Simulation summary

Compound  Symmetry  Case  Theory  Computed smallest direct gap [eV]  measured
HfAs2O6F2  P-3m1  -  RS-DDH  7.765  -
Ag2S3Mo3O16  C2  -  SG4  2.088  -
LuWN3  P2_1/m  -  DFT (r2SCAN)  1.513  -
SrAgTeCl  P4/nmm  -  MGGAC  2.520  -
CdZn3Se4  P3m1  -  TASK  2.336  CdZn3Se4 (alloy, F-43m): band gap 2.46 eV (film, 15 K, photoluminescence)
InGa4P5  I-4m2  -  r2SCAN+SOC  1.705  -
InGaAlN3  P3m1  -2% biaxial strain in the (11-20) plane  hybrid DFT (HSE06)  2.038  -
Be2Zn3S4Se  I-4m2  -  r2SCAN0  4.897  -
Cu2CaGeTe4  I-42m  biaxial ε∥ = -0.8%, (100) plane  GAM  0.580  -
RbGaAsH  P3m1  -  hybrid DFT (HSE06)  1.731  -
K2AgSbO4  I-4  -  DFT-PBEsol  0.663  -
Al5As4Sb  I-4m2  -1% axial strain in the [001] direction  DFT-PBEsol  1.102  -